{"compound": "hexagonal zinc telluride", "space_group": "P63mc, hexagonal", "system": "(10-10) facet, 11.3 Å thick film", "method": "DFT-PBE", "CBM depth below vacuum [eV]": 3.62, "lab value": "ZnTe (cubic, F-43m): electron affinity 3.53 eV (298 K)"}
{"compound": "rubidium hexafluorostannate (Rb2SnF6)", "space_group": "P-3m1, trigonal", "system": "(10-10) facet, 16.1 Å thick film", "method": "DFT-PBE", "CBM depth below vacuum [eV]": 2.09}
{"compound": "H2Cd2O2BrCl", "space_group": "P3m1, trigonal", "system": "(11-20) facet, 5.5 Å thick film", "method": "DFT-HSE06", "CBM depth below vacuum [eV]": 3.70}
{"compound": "Bi2Sb2SeTe5", "space_group": "C2/m, monoclinic", "system": "two-dimensional structure, 1 monolayer", "method": "HSE06@PBE", "CBM depth below vacuum [eV]": 4.27}
{"compound": "rock-salt magnesium sulphide", "space_group": "Fm-3m, cubic", "system": "(001) facet, 12.9 Å thick film", "method": "DFT-r2SCAN", "CBM depth below vacuum [eV]": 2.35}
{"compound": "In2PBr", "space_group": "Pmn21, orthorhombic", "system": "two-dimensional structure, 1 monolayer", "method": "PBEsol+D3", "CBM depth below vacuum [eV]": 5.06}
{"compound": "InGaSSe", "space_group": "R3m, rhombohedral", "system": "two-dimensional structure, 4 layers thick", "method": "PBE+D3(BJ)", "remark": "doubtful", "CBM depth below vacuum [eV]": 4.74}
{"compound": "rock-salt SrO", "space_group": "Fm-3m", "system": "(001) surface, 13.0 Å film", "method": "HSE06@PBE", "CBM depth below vacuum [eV]": 1.04, "lab value": "SrO (Fm-3m): electron affinity 1 eV"}
{"compound": "Sc3InN4", "space_group": "C2/m", "system": "(010) surface, 8.1 Å film", "method": "optB88-vdW", "CBM depth below vacuum [eV]": 3.34}
{"compound": "ferroelectric LN", "system": "(11-20) facet, 10.3 Å thick film", "method": "DFT-PBE", "CBM depth below vacuum [eV]": 3.82, "lab value": "LiNbO3 (R3c): electron affinity 1.5 eV"}
{"compound": "MgZnO2", "space_group": "Pmc21", "system": "(010) surface, 11.4 Å film", "method": "DFT (LDA)", "CBM depth below vacuum [eV]": 4.80}
{"compound": "magnesium tin nitride (MgSnN2)", "space_group": "R3m, rhombohedral", "system": "(11-20) facet, 5.1 Å thick film", "method": "r²SCAN+rVV10", "CBM depth below vacuum [eV]": 4.78}
{"compound": "HfSnO4", "space_group": "Cmmm, orthorhombic", "system": "(100) facet, 13.4 Å thick film", "method": "HSE06@PBE", "CBM depth below vacuum [eV]": 5.53}
{"compound": "cubic barium yttrium tantalate", "system": "(110) facet, 8.9 Å thick film", "method": "DFT-PBE", "CBM depth below vacuum [eV]": 3.10}
{"compound": "lutetium mononitride (LuN)", "space_group": "Fm-3m, cubic", "system": "(001) facet, 14.3 Å thick film", "method": "DFT-r2SCAN", "CBM depth below vacuum [eV]": 2.87}
{"compound": "MgCdS2", "space_group": "P3m1, trigonal", "system": "(11-20) facet, 4.1 Å thick film", "method": "DFT (LDA)", "CBM depth below vacuum [eV]": 3.79}
{"compound": "Ga2AlP2As", "space_group": "P3m1, trigonal", "system": "(11-20) facet, 7.8 Å thick film", "method": "DFT-PBEsol", "CBM depth below vacuum [eV]": 4.27}
{"compound": "rutile stannic oxide", "system": "(110) facet, 10.1 Å thick film", "method": "TPSS", "CBM depth below vacuum [eV]": 6.28, "lab value": "SnO2 (P42/mnm): electron affinity 4.8 eV"}
{"compound": "Na5LiC6", "space_group": "Imm2, orthorhombic", "system": "(010) facet, 6.1 Å thick film", "method": "WC", "CBM depth below vacuum [eV]": 0.78}
{"compound": "SnGe", "space_group": "F-43m, cubic", "system": "(110) facet, H-passivated thin film, t = 11.0 Å", "method": "DFT (LDA)", "CBM depth below vacuum [eV]": 4.39}
{"compound": "Li5NCl2", "space_group": "R-3m, rhombohedral", "system": "(11-20) facet, 3.6 Å thick film", "method": "r²SCAN+D3(BJ)", "CBM depth below vacuum [eV]": 1.65}
{"compound": "rubidium fluoride (RbF)", "space_group": "Fm-3m, cubic", "system": "(001) facet, 8.2 Å thick film", "method": "DFT (LDA)", "CBM depth below vacuum [eV]": 0.97}
{"compound": "HfZrSe4", "space_group": "P21/m, monoclinic", "system": "two-dimensional structure, 1 monolayer", "method": "HSE06@PBE", "CBM depth below vacuum [eV]": 4.66}
{"compound": "SnGeSSe3", "system": "two-dimensional structure", "method": "LAK", "remark": "doubtful", "CBM depth below vacuum [eV]": 5.33}
{"compound": "Ge2STe", "space_group": "Cm, monoclinic", "system": "(010) facet, 4.0 Å thick film", "method": "HSE03", "CBM depth below vacuum [eV]": 3.85}
{"compound": "tungstenite (tungsten disulphide)", "space_group": "P63/mmc, hexagonal", "system": "two-dimensional structure, 5 layers thick", "method": "PBE0@PBE", "CBM depth below vacuum [eV]": 3.47, "lab value": "WS2 (R3m): electron affinity 3.62 eV (film, 1 layer, inverse photoemission with UPS)"}
{"compound": "In2Si2O7", "space_group": "C2/m", "system": "(110) surface, 15.4 Å film", "method": "DFT (LDA)", "CBM depth below vacuum [eV]": 5.10}
{"compound": "Hg2Zn2S3Se", "space_group": "P3m1", "system": "(11-20) surface, 6.1 Å film", "method": "DFT-PBE", "CBM depth below vacuum [eV]": 4.34}
{"compound": "KMgSb", "space_group": "P4/nmm", "system": "(100) surface, 14.5 Å film", "method": "DFT-PBE", "CBM depth below vacuum [eV]": 2.62}
{"compound": "Li4NF", "space_group": "I41/a", "system": "(001) surface, 4.9 Å film", "method": "DFT-PBE", "CBM depth below vacuum [eV]": 1.71}
{"compound": "SnSi2Ge3", "space_group": "I-4m2", "system": "(100) surface, 4.1 Å film, hydrogen-capped", "method": "DFT-PBEsol", "CBM depth below vacuum [eV]": 3.29}
{"compound": "GeSe", "system": "sheet", "method": "DFT-r2SCAN", "CBM depth below vacuum [eV]": 3.35}